Simulation summary

* PbCuO2 (P4/mmm): DFT (PBE) density of states within about 0.2 eV of the Fermi level 0.352 states/eV per atom, mean Fermi velocity 4.436 10⁵ m/s, shear modulus (Hill average) 48.05 GPa, Young's modulus (Hill average) 125.7 GPa, elastic constant C11 214.4 GPa, elastic constant C12 113.5 GPa
* AgCuAsS₃ (Cc, #9): DFT (PBE) (remark: doubtful) density of states within about 0.4 eV of the Fermi level 0.581 states/eV per atom
* MgGeO3 (R32), -0.8% biaxial strain in the (11-20) plane: r2SCAN meta-GGA strain normal to the (11-20) plane 0.562 %
* In₂Sb₂S₃Te₂Se, 2D sheet, same cell size and shape as Bi₂Sb₂S₃Te₂Se: AM05 (remark: doubtful) electron affinity 4.07 eV
* Al₄TeSSe₂, 2D sheet: HSE06@PBE (remark: doubtful) electron affinity 3.68 eV
* Li₄MoFe₃P₄ (Amm2, #38), (100) in-plane biaxial strain of -3%: DFT (PBE) lattice constant a 3.758 Å, lattice constant b 7.274 Å, lattice constant c 11.91 Å, density 4.236 g/cm³, mean distance to the nearest neighbour 2.331 Å, shortest distance from P to its first shell of neighbours 2.205 Å
* La₂ScAlO₆ (I4/m, #87): HSE06 hybrid DFT theoretical smallest direct gap 4.931 eV
* ZrSSe (P3m1, #156), uniaxial ε_[112̄0] = +2.4%, ε⊥ = 0: PBE+D3(BJ) mean distance to the nearest neighbour 2.597 Å, shortest distance from Zr to its first shell of neighbours 2.553 Å, longest distance from Zr to its first shell of neighbours 2.710 Å
* SrPd2AsBi (I4mm), on the lattice of SrPd2AsSb: r2SCAN meta-GGA mean distance to the nearest neighbour 2.709 Å, mean distance from the Bi site to its 5 nearest neighbours 2.735 Å
* Ca₂ZrFeO₆ (Fm3̄m, #225): r2SCAN meta-GGA density of states within about 0.2 eV of the Fermi level 0.360 states/eV per atom, spin polarisation near the Fermi level -100 %, largest spin moment on one atom 1.760 μB
* Au₂GaAlS₄ (I4̄, #82), at a pressure of 1.5 GPa: HSE06@PBE theoretical smallest direct gap 1.266 eV
* barium titanium oxide (Amm2, #38), under uniaxial strain of +1% in the [010] direction: DFT (PBEsol) longest distance from Ti to its first shell of neighbours 2.195 Å, mean transverse strain -0.116 %
* MgBe₂P₂ (P3̄m1, #164), same cell size and shape as MgBe₂As₂: DFT (PBEsol) theoretical band gap 0.72 eV
* lithium metahafnate (C2/c, #15): DFT (PBE) theoretical band gap 4.43 eV
* L12 PdCu3 (Pm-3m): WC+SOC density of states within about 0.2 eV of the Fermi level 0.381 states/eV per atom
* K₂ClBr (R3̄m, #166), (0001) in-plane biaxial strain of -3%: DFT (PBEsol) mean in-plane stress, positive in tension -0.784 GPa
* MgTl₂N₂ (R3̄m, #166): DFT-LDA (remark: doubtful) density of states within about 0.2 eV of the Fermi level 0.034 states/eV per atom
* hcp In (P63/mmc): DFT (PBE) elastic constant C13 27.76 GPa, elastic constant C33 44.70 GPa, elastic constant C44 1.89 GPa, Poisson's ratio (Hill average) 0.450, longitudinal speed of sound in a polycrystal 2.381 km/s, transverse speed of sound in a polycrystal 0.718 km/s [lab value: In (I4/mmm): Poisson's ratio = 0.441 (polycrystal, 298 K), longitudinal speed of sound = 2.5 km/s, transverse speed of sound = 0.91 km/s]
* Au₂AlSn (P6̄m2, #187), under uniaxial strain of -0.75% in the [0001] direction: revPBE density of states within about 0.2 eV of the Fermi level 0.298 states/eV per atom, mean Fermi velocity 10.50 10⁵ m/s, energy relative to the unstrained cell 0.136 meV/atom, uniaxial stress, positive in tension -0.558 GPa
* wolframite-type ScTaO4 (P2/c), -4.5% biaxial strain in the (001) plane: r2SCAN meta-GGA energy relative to the unstrained cell 52.70 meV/atom, mean in-plane stress, positive in tension -17.00 GPa
* ScBP2 (P-3m1), at 7.5 GPa: DFT-LDA density of states within about 0.2 eV of the Fermi level 0.274 states/eV per atom
* orthorhombic barium dichloride (Pnma, #62): HSE06@PBE theoretical band gap 6.36 eV
* SnGe₂Si₃N₈ (Pm, #6), under uniaxial strain of +2% in the [001] direction: PET-OMat-S (machine-learned potential) energy relative to the unstrained cell 3.355 meV/atom, uniaxial stress, positive in tension 4.409 GPa
* Sr₂PbTiO₆ (I4/m, #87): DFT (PBEsol) (remark: without LO-TO splitting) highest zone-center phonon frequency 732 cm⁻¹
* CuCo4AlSe8 (F-43m), -0.5% uniaxial strain along [111]: DFT (PBEsol) (remark: doubtful: the gap is so narrow that the bands may be inverted) mean electron effective mass 0.39 electron masses
* MgBi (P6̄m2, #187), (0001) in-plane biaxial strain of -2%: RPBE density of states within about 0.2 eV of the Fermi level 0.511 states/eV per atom, mean Fermi velocity 10.69 10⁵ m/s
* ZrTiO4 (I-4m2), -3% biaxial strain in the (001) plane: HSE06 hybrid DFT theoretical band gap 4.03 eV [lab value: unstrained ZrTiO4 (alloy, Pbcn): band gap = 3.65 eV (diffuse reflectance at room temperature)]
* WReO₆ (P4/mmm, #123), (110) in-plane biaxial strain of +1.5%: PET-MAD-S 1.6 (machine-learned potential) volume 13.7 Å³ per atom
* HfWN₂ (P3̄m1, #164): PW91 density of states at the Fermi level 0.184 states/eV per atom, mean Fermi velocity 4.172 10⁵ m/s
* Ga₃PAs₂ (Cc, #9): PET-OMat-S (machine-learned potential) volume 22.8 Å³ per atom
* Sn2Se3Te (P3m1): PBE+D3(BJ) formation energy -0.15 eV per atom
* Ni₉Al₂Ge (P4/mmm, #123), (100) in-plane biaxial strain of +2.25%: DFT-LDA largest spin moment on one atom 0.137 μB